Calculations on silicon(IV) oxide (C2/m, No. 12) with rigid-ion Morse (force field) yield a mean atomic volume of 8.8 Å3/atom. In experiments on SiO2 (P3121), the volume is 12.62 Å³/atom (diffraction).
With LDA, we obtain for the D019 La3Al(0001) surface (d_slab = 10.7 Å) a WF of 3.40 eV.
Calculations on the Sc_Nb defect (site 2 of 2) in niobium(IV) selenide (P6_3/mmc, No. 194) (substituted fraction x = 1/12) with r²SCAN+D3(BJ) yield a density of states within about 0.4 eV of the Fermi energy of 0.570 states/eV per atom.
With SCAN+rVV10, we obtain for Sn4TeS7 (P3m1) a calculated band gap of 0.98 eV.